Crystal  Space group  System  Functional  Remark  Result  lab value
AuIn2  R3m  -  rSCAN  -  DOS near E$_{F}$ (about ±0.2 eV) 0.419 states/eV per atom; Fermi-surface average of v$_{F}$ 11.12 10⁵ m/s  -
Hf$_{2}$ZrSe$_{3}$Te$_{3}$  P3m1  (0001)-plane biaxial strain: +0.5%  DFT-PBEsol  -  DOS near E$_{F}$ (about ±0.2 eV) 0.235 states/eV per atom  -
RuPtIr2Si4  Pm, no. 6  -  rSCAN  -  DOS near E$_{F}$ (about ±0.2 eV) 0.309 states/eV per atom  -
Zn3Bi2  Pn-3m  -  PW91  doubtful  DOS near E$_{F}$ (about ±0.2 eV) 0.314 states/eV per atom  -
L10 FePd  P4/mmm  -  WC  -  DOS near E$_{F}$ (about ±0.2 eV) 0.630 states/eV per atom; Fermi-surface average of v$_{F}$ 4.924 10⁵ m/s; near-E$_{F}$ spin polarization -56.01 %; maximum local spin moment 2.957 μB  ordered moment = 3.01 μB (for Fe, extrapolated from room temperature to 0 K, by neutron diffraction)
CoNi$_{3}$Ge$_{2}$Si$_{2}$  P4mm  [001] axis strained uniaxially by -1.6%  SCAN  -  DOS near E$_{F}$ (about ±0.2 eV) 0.197 states/eV per atom  -
wüstite (FeO)  -  (001)-plane biaxial strain: -0.5%  LAK  -  DOS near E$_{F}$ (about ±0.2 eV) 0.564 states/eV per atom; Fermi-surface average of v$_{F}$ 3.537 10⁵ m/s; near-E$_{F}$ spin polarization -99.98 %; maximum local spin moment 3.695 μB  FeO (Fm-3m): ordered moment = 4.03 μB (for Fe, for the composition Fe₀.₉₉O, at 8 K, by neutron diffraction, on a powder)
ordered InAs$_{0.5}$Sb$_{0.5}$  P-4m2  -  DFT (LDA)  -  DOS near E$_{F}$ (about ±0.2 eV) 0.399 states/eV per atom; Fermi-surface average of v$_{F}$ 9.708 10⁵ m/s  -
Fe$_{2}$Ge  P6$_{3}$/mmc  -  DFT (LDA)  -  DOS near E$_{F}$ (about ±0.2 eV) 1.036 states/eV per atom; near-E$_{F}$ spin polarization -43.37 %; maximum local spin moment 2.099 μB  -
W$_{2}$IrCo$_{5}$  Amm2  same cell size and shape as Ta$_{2}$IrCo$_{5}$  DFT-r2SCAN  -  DOS near E$_{F}$ (about ±0.2 eV) 0.522 states/eV per atom; near-E$_{F}$ spin polarization 12.83 %; maximum local spin moment 1.122 μB  -
α-AuO$_{2}$F$_{6}$  -  P = 4 GPa  r²SCAN+rVV10  doubtful: the average over energy may be far from the value at the Fermi level itself, and can even change the other way  DOS near E$_{F}$ (about ±0.2 eV) 0.703 states/eV per atom  -
VMoN2  P-6m2  -  DFT-PBE  -  DOS near E$_{F}$ (about ±0.2 eV) 0.620 states/eV per atom  -